Simulation summary

Calculations on wurtzite-stannite Cu2ZnGeS4 (Pmn21) (+0.8% uniaxial strain along [010]) with PBEsol yield a hole mass (harmonic mean over directions) of 0.340 m_e, an energy relative to the unstrained cell of 0.314 meV/atom and a uniaxial stress, positive in tension of 0.770 GPa.
With HLE17, we obtain for Xe (Fm-3m) (remark: doubtful: the result may owe much to the strain of another method's geometry) a hole mass (harmonic mean over directions) of 2.881 m_e.
Calculations on PdF2-type NiF<sub>2</sub> (Pa-3) (spins parallel) with HSE06 yield a largest spin moment on one atom of 1.805 μB. In experiments on NiF2 (tetragonal, P42/mnm), the ordered moment is 2 μB (for Ni, 23 K).
Calculations on AlBaGe (P-6m2) with WC yield a volume of 28 Å³/atom.
Calculations on Zn<sub>2</sub>SSe (R3m) with GLLB-SC yield an electron effective mass of 0.16 m_e.
With r2SCAN, we obtain for CdZn2O3 (P3m1) a volume of 13 Å³/atom.
Calculations on GaScB<sub>2</sub>O<sub>6</sub> (R-3) with GW (G₀W₀@r²SCAN) yield a computed band gap of 7.5 eV.
With PBEsol+SOC, we obtain for IrBaK<sub>2</sub>O<sub>4</sub> (I-4m2) a magnetic moment of 0.0 μB/atom.
With r2SCAN, we obtain for GaFe (Pm-3m) (remark: doubtful: it relaxed to a cell whose proportions differ from the given one's by over 8%) a density of states within about 0.4 eV of the Fermi level of 0.677 states/eV per atom, a spin polarisation near the Fermi level of -55.72 % and a largest spin moment on one atom of 2.404 μB.
Calculations on Ga<sub>3</sub>ZnLa (I-4m2) (+1.8% shear strain between [100] and [001]) with AM05 yield a computed band gap of 0.0 eV.
With PBEsol, we obtain for InNiLi<sub>2</sub> (F-43m) (on the lattice of Li2PtIn) a bulk modulus of 44 GPa.
Calculations on RhCoAgF<sub>6</sub> (P312) with PET-OMat-S (machine-learned potential) yield a shear modulus (Hill average) of 14.87 GPa, a Young's modulus (Hill average) of 40.18 GPa, an elastic constant C11 of 85.40 GPa, an elastic constant C12 of 47.79 GPa, an elastic constant C13 of 33.68 GPa and an elastic constant C33 of 42.79 GPa.
With r²SCAN+D3(BJ), we obtain for Zr<sub>2</sub>TiHfS<sub>8</sub> (C2) a volume of 22 Å³/atom.
With HLE17, we obtain for monoclinic ZrO<sub>2</sub> (P2<sub>1</sub>/c) (+4.5% shear strain between [100] and [010]) an electron effective mass of 2.28 m_e.
Calculations on TiV4Pt3 (Cmmm) with PBEsol yield a volume of 14 Å³/atom.
With HSE06, we obtain for ZnRu<sub>4</sub>Ta<sub>3</sub> (R-3m) a formation energy of -0.6 eV/atom.
With r2SCAN, we obtain for LaAgSe<sub>2</sub> (R-3m) an electron effective mass of 1.00 m_e.
With r2SCAN, we obtain for a sheet of WS2 a lowest optical phonon at the zone centre (negative if imaginary) of 294.8 cm⁻¹.
Calculations on YB6 (Pm-3m) (+3% uniaxial strain along [111], other dimensions held) with PBEsol yield a density of states within about 0.2 eV of the Fermi level of 0.123 states/eV per atom, an energy relative to the unstrained cell of 5.559 meV/atom and a uniaxial stress, positive in tension of 6.095 GPa.
Calculations on MnSrO<sub>3</sub> (R-3c) (spins alternating (0001) planes) with PBEsol yield a volume of 11 Å³/atom. As measured, MnSrO3 (P63/mmc) has a volume of 11.64 Å³/atom (diffraction).
Calculations on PtCo<sub>4</sub>Mo (F-43m) with EAM (force field) yield a shear modulus (Hill average) of 73.79 GPa, a Young's modulus (Hill average) of 197.7 GPa, an elastic constant C11 of 281.6 GPa, an elastic constant C12 of 167.4 GPa, an elastic constant C44 of 87.57 GPa and a Poisson's ratio (Hill average) of 0.340.
With RPA@PBEsol, we obtain for WMnC<sub>2</sub> (P6<sub>3</sub>/mmc) (remark: doubtful: it includes the strain energy of another functional's geometry) a formation energy of 0.0 eV/atom.
Calculations on SnAuNi<sub>2</sub> (Ama2) (at 4 GPa) with r2SCAN yield a lattice constant a of 4.421 Å, a lattice constant b of 9.700 Å, a lattice constant c of 5.352 Å, a density of 12.53 g/cm³, a mean distance to the nearest neighbour of 2.574 Å and a mean distance from the Au site to its 12 nearest neighbours of 2.743 Å.
Calculations on FeCaSb<sub>2</sub> (P4/nmm) with MS-B86bl yield a density of states within about 0.2 eV of the Fermi level of 0.492 states/eV per atom and a largest spin moment on one atom of 2.618 μB.
Calculations on EuNiSi3 (I4mm) with r2SCAN (remark: doubtful: it includes the strain energy of another functional's geometry) yield a formation energy of -0.6 eV/atom.
With HSE06, we obtain for V<sub>2</sub>Ta<sub>2</sub>Si<sub>4</sub>As<sub>3</sub>P (I4mm) a formation energy of -0.6 eV/atom.
Calculations on HgCd<sub>2</sub>MgSe<sub>4</sub> (P3m1) with PBEsol yield a bulk modulus of 51 GPa.
With mBEEF, we obtain for GaCo<sub>4</sub>Mn<sub>3</sub> (P4/mmm) (remark: doubtful: it includes the strain energy of another functional's geometry) a formation energy of -0.2 eV/atom.
With r²SCAN+rVV10, we obtain for Au<sub>2</sub>Se (P-3m1) a volume of 20 Å³/atom.
With r2SCAN, we obtain for NiAgS<sub>2</sub> (P6<sub>3</sub>/mmc) (+0.75% biaxial strain in the (0001) plane) a lattice constant a of 3.385 Å, a lattice constant c of 14.23 Å, a density of 5.425 g/cm³, a mean distance to the nearest neighbour of 2.308 Å, a shortest distance from Ag to its first shell of neighbours of 2.372 Å and a longest distance from Ag to its first shell of neighbours of 2.372 Å.
With AM05, we obtain for Al<sub>3</sub>CuCo<sub>4</sub> (P4mm) a computed band gap of 0.0 eV.
Calculations on cubic antiperovskite Ca<sub>3</sub>GeO (+3% biaxial strain in the (001) plane, other dimensions held) with PBEsol yield an energy relative to the unstrained cell of 16.07 meV/atom and a mean in-plane stress, positive in tension of 4.078 GPa.